Computed values

* spinel MgV2O4 [Fd-3m], +3% biaxial strain in the (001) plane: PBEsol (remark: not the ground state; without LO-TO splitting) top zone-centre optical mode 658 cm^-1
* D019 GaFe3 [P63/mmc, No. 194], +0.8% [0001] uniaxial strain: PBEsol density of states within about 0.2 eV of the Fermi energy 0.757 states/eV per atom, degree of spin polarisation around E_F 8.42 %, max. atomic spin moment m_s 2.193 Bohr magnetons, strain energy 0.548 meV per atom, applied uniaxial stress (σ > 0 for tension) 2.212 GPa; vs measured: unstrained GaFe3 (Fm-3m): ordered moment = 1.7 μB (for Fe)